First-principles data

DFT (PBEsol) predicts that a (11-20) slab of NiCu [P-6m2] (t_film = 3.7 Å) has a specific surface energy of 2.4 J/m^2.
PW91 predicts that P substituting for N (site 2 of 3) in HfTi3N4 [Pmmm] (25% P doping) has a D(E) averaged from about 0.4 eV below to about 0.4 eV above EF of 0.465 states/eV per atom.
GFN1-xTB (tight binding) predicts that InGa2AsP2 [Cc] has a longitudinal sound velocity vl (polycrystalline) of 4.931 km/s, a speed of sound (shear waves, polycrystal) of 2.659 km/s and a Debye temperature from elastic wave velocities of 307.9 K.
PET-OMat-S (machine-learned potential) gives AlIn3Sb4 [Pm-3m] an enthalpy of formation of 0.1 eV per atom.
DFT (PBEsol) gives Tl3NSe3 [R3m] (remark: doubtful: the gap is so narrow that the bands may be crossed or inverted) a calculated band gap of 0.0 eV.
PBE+D3(BJ) gives a neutral W vacancy (next to 6 Se) in W2SSe3 [P3m1] (24-atom cell) (remark: doubtful: the moment doesn't fit the electron count, so bands are partly filled on this k-mesh) a total spin magnetic moment of the cell of 0.746 μ_B and a largest local magnetic moment (spin contribution) of 0.058 μ_B.
PET-OMat-S (machine-learned potential) predicts that a (11-20) slab of hexagonal antiperovskite Ba3NSb (t_film = 7.6 Å) has a specific surface energy of 0.3 J/m^2.
mBJ predicts that Sb substituting for Te in Mg2SeTe [Pmn21] (1 in 8) has a total spin magnetic moment of the cell of 1 μ_B and a largest local magnetic moment (spin contribution) of 0.285 μ_B.
DFT (PBE) gives Pt6NiPdSi8 [Pm] an average distance from Ni to its 10 nearest neighbors of 2.609 Å and an average distance from Pd to its 10 nearest neighbors of 2.684 Å.
DFT (PBEsol) gives a (100) slab of MgZnHgTe3 [Imm2] (t_film = 6.7 Å) an electron affinity of 3.9 eV.
HSE06 hybrid DFT gives Zn substituting for Al in GaAlO3 [R-3] (25% Zn doping) a calculated largest energy gap near the Fermi level of 4.346 eV, a calculated energy gap between occupied and unoccupied states of 0.000 eV, a total spin magnetic moment of the cell of 1 μ_B and a largest local magnetic moment (spin contribution) of 0.133 μ_B. Experiment gives GaAlO3 (alloy, R-3c) a band gap of 6.45 eV (film, XPS energy-loss onset).
PBEsol+D3 predicts that a sheet of GeSSe [P3m1] (1 layer) (remark: doubtful) has an electron affinity of 5.6 eV.
DFT (PBEsol) gives the (101) surface of β-BaZn2As2 [I4/mmm] (7.8 Å film) a specific surface energy of 0.6 J/m^2.
AM05 gives Pb substituting for Sr in cubic strontium titanium oxide [Pm-3m] (1 of 7 replaced) (remark: doubtful: it includes the strain energy of another functional's geometry) a substitutional energy of 4.3 eV.
r2SCAN meta-GGA predicts that SnCuPF [P4/mmm] has a D(E) averaged from about 0.4 eV below to about 0.4 eV above EF of 0.136 states/eV per atom.
DFT (PBEsol) gives the (11-20) surface of In2AlP2Sb [P-3m1] (7.6 Å film) a specific surface energy of 0.5 J/m^2.
HSEsol predicts that a (0001) slab of beta-tin(IV) nitride (t_film = 8.6 Å) has an electron affinity of 5.5 eV.
DFT (PBEsol) predicts that HfGeSiN4 [Cc] (remark: doubtful) has an enthalpy of formation of -0.9 eV per atom.
DFT (PBEsol) predicts that Sc2AsPO8 [I-4m2] has an enthalpy of formation of -2.6 eV per atom.
DFT (PBEsol) predicts that a (11-20) slab of Ti4CdAlC2 [P-6m2] (t_film = 7.6 Å) has a WF of 3.4 eV.
r2SCAN meta-GGA predicts that a neutral S vacancy (site 1 of 5) in a sheet of In2Ga4SeS5 (36-atom cell) has a calculated largest energy gap near the Fermi level of 0.970 eV and a calculated energy gap between occupied and unoccupied states of 0.970 eV.
MACE-MPA-0 (machine-learned potential) predicts that BaSrZrRuO6 [Cm] has an average volume per atom of 14 Å^3/atom.
HSE06 hybrid DFT gives MgO [Fm-3m] a calculated band gap of 6.6 eV. Experimentally, it has a band gap of 7.67 eV (ground-state structure, not zinc-blende).
DFT (PBE) predicts that the (110) surface of ZnTe [F-43m] (8.7 Å film) has an electron affinity of 3.5 eV. Experimentally, ZnTe (F-43m) has an electron affinity of 3.53 eV.
DFT (PBEsol) predicts that a neutral vacancy on the Al sublattice (next to 4 As) in Al3As2Sb [P3m1] (periodic cell with 24 atoms) has an average displacement of first-nearest-neighbor atoms away from the defect site of -0.192 Å and a displacement d_max of the most displaced host atom of 0.226 Å.
DFT (PBEsol) predicts that a freestanding sheet of Nb3MoS8 [R3m] (1 ML) has a D(E) averaged from about 0.2 eV below to about 0.2 eV above EF of 0.656 states/eV per atom.
optB88-vdW gives a (11-20) slab of SnSiGe2 [R3m] (H-capped slab of thickness 6.2 Å) an IP of 4.6 eV.
DFT (PBEsol) gives a (0001) slab of quartz (silicon dioxide) [P3_221] (t_film = 5.5 Å) an IP of 8.3 eV. In the lab, SiO2 (amorphous) shows an ionisation energy of 9.4 eV.
PET-OMAD-S (machine-learned potential) gives In6AlGaAs4Sb4 [Pm] a bulk modulus of 48 GPa.
DFT (PBEsol) predicts that a neutral vacancy on the O sublattice (4-fold site) in pyrochlore cadmium pyroantimonate (44-atom supercell, referenced to the pure elements) has a formation energy of 3.4 eV.
rev-vdW-DF2 gives stannous sulfate [Pnma] an average volume per atom of 14 Å^3/atom. Experimentally, it has a volume of 13.87 Å³/atom (diffraction).
DFT (PBEsol) gives N substituting for O (site 3 of 6) in MgZn5O6 [P3m1] (16.7% N doping) a calculated energy gap between occupied and unoccupied states of 0.000 eV.